1. Ta2WGe2 in P4/mbm: HSE C33 296.1 GPa, C44 142.1 GPa, Hill-averaged Poisson ratio 0.283, aggregate compressional wave velocity V_P 5.106 km/s, transverse acoustic velocity v_T in polycrystalline form 2.810 km/s, θ_D from elastic constants 370.1 K
2. IrNbBa2O6 in Fm-3m: HSE calculated E_g 2.99 eV
3. ZnSnSb2 in I-42d, +0.8% uniaxial strain along [110]: HSE calculated E_g (direct) 0.450 eV [experiment: unstrained ZnSnSb2 (I-42d): band gap = 0.4 eV]
4. MoV2TiO6 in R3: DFT-LDA largest local spin magnetic moment μ_spin 1.386 μ_B
5. ZnMgSe2 in P3m1: r²SCAN mean atomic volume 24.5 Å³/atom
6. ScInAl2O6 in Cm: r²SCAN lowest zone-centre optic mode frequency (negative when imaginary) 97.01 cm^-1, mean high-frequency relative permittivity 3.709, long-wavelength refractive index n_∞ averaged over polarisation directions 1.926
7. Al4CoIr5 in P4/mmm, -1% equibiaxial strain in (001): GGA-PBEsol a 2.941 Å, c 15.18 Å, D_calc 14.26 g/cm3, ⟨d_NN⟩ 2.555 Å, minimum first-shell coordination distance d_min of Al 2.534 Å, longest Al–neighbour distance in the first coordination sphere 3.063 Å
8. CaBa2S3 in P-3m1: PET-OMAD-S (machine-learned potential) bulk modulus B 48 GPa
9. wurtzite zinc(II) selenide in P63mc: GLLB-SC directional harmonic mean hole mass ⟨1/m_h*⟩⁻¹ 0.292 m0 [experiment: ZnSe (phase not stated): hole mass = 0.6 m_e (300 K, zincblende and wurtzite not distinguished)]
10. Cu8Ir in I4/mmm: GGA-PBEsol formation enthalpy 0.05 eV atom⁻¹
11. vanadium dioxide in C2/m, lattice fixed to that of MnO2: HSE (remark: doubtful) calculated E_g 0.46 eV [experiment: unstrained VO2 (phase not stated): band gap = 0.6 eV (insulating phase)]
12. Ba2KO6I in R-3, -0.8% strain applied along the [11-20] axis: HSE12s (remark: doubtful: the cells may differ in a second way, such as a distortion that only some of them made, so their differences needn't come from the stated change) calculated E_g 5.17 eV
13. WY6S12 in R-3: PET-OMAD-S (machine-learned potential) mean atomic volume 22.4 Å³/atom
14. manganese aluminum germanide in Pmmn, uudd state: GGA-PBEsol (remark: doubtful) energy difference ΔE with respect to the FM-initialised solution 66.79 meV per Mn atom
15. NaTlRuF6 in F-43m: r²SCAN (remark: doubtful: the average over energy may be far from the value at the Fermi level itself, and can even change the other way) near-Fermi-level density of states (DOS, window half-width ≈ 0.2 eV) 0.858 states/eV per atom
16. Ni5PbGe in P4/mmm: r²SCAN lowest zone-centre optic mode frequency (negative when imaginary) 91.13 cm^-1